{"compound": "LaNi₂Sn₂ intermetallic", "space_group": "I4/mmm", "method": "GGA-PBEsol", "density of states within about 0.2 eV of the Fermi energy [states/eV per atom]": 0.799}
{"compound": "Sn₄GeSeTe₄", "space_group": "R3m", "method": "HSE06 hybrid DFT", "theoretical minimum direct band gap [eV]": 0.671}
{"compound": "Cs2AgAlH6", "space_group": "Fm-3m", "method": "SevenNet-l3i5 (machine-learned potential)", "remark": "without LO-TO splitting", "ω_max(Γ) [cm^-1]": 1357}
{"compound": "Zr₃V₂GaSn₃ intermetallic", "space_group": "P6₃/mcm", "method": "GGA-PBE", "largest local spin magnetic moment μ_spin [μB]": 0.000}
{"compound": "Al₂NP", "space_group": "R-3m", "method": "GGA-PBE", "θ_D^el [K]": 524.5}
{"compound": "Ti₄AlN₃ MAX phase", "system": "uniaxial strain ε = +3% along [0001]", "method": "GGA-PBEsol", "E_strained − E_unstrained [meV/atom]": 10.09, "applied uniaxial stress (σ > 0 for tension) [GPa]": 9.967}
{"compound": "InGa3O6", "space_group": "Cm", "method": "DFT-LDA", "effective mass of electrons [m_0]": 0.21}
{"compound": "CdBiS₂Br", "space_group": "C2/m", "measured": "volume 24.94 Å³/atom (293 K, diffraction)", "method": "GGA-PBE", "cell volume per atom [Å3/atom]": 26.0}
{"compound": "BiSbTe3", "space_group": "P2/m", "system": "+3% uniaxial strain along [010]", "method": "PBE+D3", "applied uniaxial stress (σ > 0 for tension) [GPa]": 1.494}
{"compound": "gold iron telluride AuFeTe₂", "space_group": "Cm", "system": "uniaxial strain ε = +1.5% along [100]", "method": "SevenNet-0 (machine-learned potential)", "remark": "doubtful", "E_strained − E_unstrained [meV/atom]": 0.473, "applied uniaxial stress (σ > 0 for tension) [GPa]": 0.363}
{"compound": "NiAs-type MgSe", "space_group": "P63/mmc", "method": "r2SCAN+D3(BJ)", "cell volume per atom [Å3/atom]": 20.2}
{"compound": "tungsten molybdenum silicide WMoSi", "space_group": "P3m1", "method": "GGA-PBE", "density of states within about 0.2 eV of the Fermi energy [states/eV per atom]": 0.772, "average Fermi velocity [10⁵ m/s]": 3.292}
{"compound": "copper bromide CuBr", "space_group": "F-43m", "system": "constrained to the CuCl lattice", "measured": "unstrained CuBr (F-43m): longitudinal speed of sound 3.33 km/s (single crystal, low temperature, resonant Brillouin scattering), Debye temperature 207 K (300 K)", "method": "PET-OMat-S (machine-learned potential)", "longitudinal wave speed c_L in a polycrystal [km s⁻¹]": 4.066, "polycrystalline shear wave velocity [km s⁻¹]": 0.649, "θ_D^el [K]": 81.84}
{"compound": "β-tridymite SiO₂", "space_group": "P6₃/mmc", "system": "uniaxial strain ε = +1.2% along [11-20]", "measured": "SiO2 (amorphous): electron mass 0.5 m_e (film, tunnelling effective mass, thermally grown thin oxide, Fowler-Nordheim tunnelling)", "method": "GGA-PBEsol", "effective mass of electrons [m_0]": 0.58}
{"compound": "L10 NiFe", "system": "biaxially strained by +0.5% in the (001) plane", "method": "GGA-PBE", "remark": "without LO-TO splitting", "ω_max(Γ) [cm^-1]": 284}
{"compound": "Mo4SSe5Te2", "space_group": "Pm", "system": "-1.5% uniaxial strain along [010]", "method": "DFT-LDA", "effective mass of electrons [m_0]": 0.54}